Task: estimate the PBEsol result for the Mg-Nb-Ru-Al compound MgNbRuAl (space group F-43m, no. 216).
Answer: atomic volume 15.3 Å³ per atom

Q: What does MACE-MPA-0 (machine-learned potential) give for the Y-Pd compound Y3Pd (space group Pnma, no. 62)?
A: The atomic volume is 28.1 Å³ per atom.

Task: estimate the MACE-MPA-0+D3(BJ) (machine-learned potential) result for BaPdO3 (barium palladium oxide) (space group C2/m, no. 12).
Answer: atomic volume 15.1 Å³ per atom

When ZnO (P63mc) is measured, the volume is 11.90 Å³/atom (293 K, diffraction).
Task: estimate the PBEsol result for zinc monoxide (space group I4/m, no. 87).
Answer: atomic volume 14.0 Å³ per atom

Task: estimate the GFN1-xTB (tight binding) result for W3Se4STe (space group Cm, no. 8) (remark: doubtful: it relaxed to a cell whose proportions differ from the given one's by over 8%).
Answer: atomic volume 18.5 Å³ per atom

Q: What does HSE06 give for the Ta-Ti-Ni compound TaTiNi10 (space group C2/m, no. 12)?
A: The atomic volume is 11.3 Å³ per atom.

Experiment gives Ag2ZnSiO4 (Pc) a volume of 12.98 Å³/atom (diffraction).
Task: estimate the PBEsol result for Ag2ZnSiO4 (space group I-4).
Answer: atomic volume 12.8 Å³ per atom

Task: estimate the GFN1-xTB (tight binding) result for Sn3Ge2 (tin germanide) (space group Imma, no. 74).
Answer: atomic volume 29.5 Å³ per atom

Experiment gives NaCdAs (Pnma) a volume of 22.71 Å³/atom (diffraction).
Task: estimate the PBEsol result for NaCdAs (sodium cadmium arsenide) (space group F-43m, no. 216).
Answer: atomic volume 23.0 Å³ per atom

Task: estimate the MACE-MPA-0 (machine-learned potential) result for Cu2HgSiS2Se2 (space group P1, no. 1).
Answer: atomic volume 21.6 Å³ per atom

Q: What does r²SCAN give for the Ba-Ca compound Ba3Ca (space group P4/mmm, no. 123)?
A: The atomic volume is 59.6 Å³ per atom.

Task: estimate the PBEsol result for Rh6Mg4InGa (space group I4/mmm).
Answer: atomic volume 14.7 Å³ per atom

Q: What does PET-OMat-S (machine-learned potential) give for Cd3Zn3Te4Se2 (space group Cm, no. 8)?
A: The atomic volume is 30.7 Å³ per atom.

Q: What does PBEsol give for Rh2Pd (space group I4/mmm)?
A: The atomic volume is 13.9 Å³ per atom.

Task: estimate the PBEsol result for the Rh-Ni-In compound Rh2NiIn3 (space group P-3m1, no. 164).
Answer: atomic volume 15.9 Å³ per atom

Q: What does PET-OMat-S (machine-learned potential) give for RbSc5Se8 (rubidium scandium selenide) (space group C2/m, no. 12)?
A: The atomic volume is 26.3 Å³ per atom.

Task: estimate the HSE06 result for AuAsO4 (space group C2/c).
Answer: atomic volume 16.0 Å³ per atom

Q: What does PBEsol give for the Sr-Ni-Pd-In compound Sr4Ni3PdIn4 (space group Pm, no. 6)?
A: The atomic volume is 22.9 Å³ per atom.

Q: What does rVV10 give for Nb2TiSnS4Se4 (space group C2/m)?
A: The atomic volume is 22.2 Å³ per atom.

Task: estimate the Tersoff (force field) result for disilicon carbide (space group I41/amd, no. 141).
Answer: atomic volume 12.7 Å³ per atom

Q: What does PBEsol give for Mg4Au2Sn (space group R-3m)?
A: The atomic volume is 20.6 Å³ per atom.

In experiments on FeNi (P4/mmm), the volume is 11.49 Å³/atom (diffraction).
Task: estimate the MEAM (force field) result for L10 FeNi (space group P4/mmm, no. 123).
Answer: atomic volume 11.5 Å³ per atom

Task: estimate the r²SCAN result for the Mn-Fe-Pt-Ni compound MnFe2Pt4Ni4 (space group Immm, no. 71).
Answer: atomic volume 13.1 Å³ per atom

Task: estimate the PBEsol result for the Ti-Mo-Cu compound Ti3MoCu2 (space group P4/mmm, no. 123).
Answer: atomic volume 14.5 Å³ per atom

Task: estimate the r²SCAN result for CoRhF6 (space group R-3).
Answer: atomic volume 11.8 Å³ per atom

Task: estimate the PET-OMat-S (machine-learned potential) result for the Co-Cu compound Co4Cu3 (space group R-3m, no. 166).
Answer: atomic volume 11.3 Å³ per atom

Task: estimate the HSE06 result for AgAu3O6 (silver gold oxide) (space group P1, no. 1).
Answer: atomic volume 13.2 Å³ per atom

Task: estimate the r²SCAN result for La3Ni2N3Sb2 (space group I4/mmm, no. 139).
Answer: atomic volume 18.3 Å³ per atom

Task: estimate the PET-MAD-S 1.6 (machine-learned potential) result for Al8As3PSb4 (space group R-3m).
Answer: atomic volume 20.6 Å³ per atom

Q: What does r2SCAN+rVV10 give for Hf2PtS3Se3 (space group Cm)?
A: The atomic volume is 22.3 Å³ per atom.

Q: What does r2SCAN+rVV10 give for TiMnO4 (titanium manganese oxide) (space group P2/c, no. 13) (remark: not the ground state)?
A: The atomic volume is 9.6 Å³ per atom.

Q: What does SevenNet-l3i5 (machine-learned potential) give for V6Ga2CN (space group C2/m, no. 12)?
A: The atomic volume is 12.1 Å³ per atom.